First-principles data

Crystal & Space group & Theory & V/N [Å³ per atom] & measured \\
\hline
Ca₄PdAu₂ & R3̄m, #166 & r2SCAN & 26.0 & - \\
CoPd₄Pt₃ & C2/m, #12 & r2SCAN & 14.8 & - \\
Hf₂Zr₄C₃S₃ & C2/c, #15 & r2SCAN & 15.3 & - \\
La₂BiO₅ & P2₁/c, #14 & r2SCAN & 16.1 & - \\
TlHfPS₅ & P1̄, #2 & r2SCAN+rVV10 & 24.9 & - \\
Ba₂Cu₃O₄Cl₂ & I4/mmm, #139 & r2SCAN+U & 19.4 & volume = 19.10 Å³/atom (diffraction) \\
V12AuSi3 & Pmmm & r2SCAN & 13.2 & - \\
Ti₆Ru₅Rh & Immm, #71 & r2SCAN & 14.4 & - \\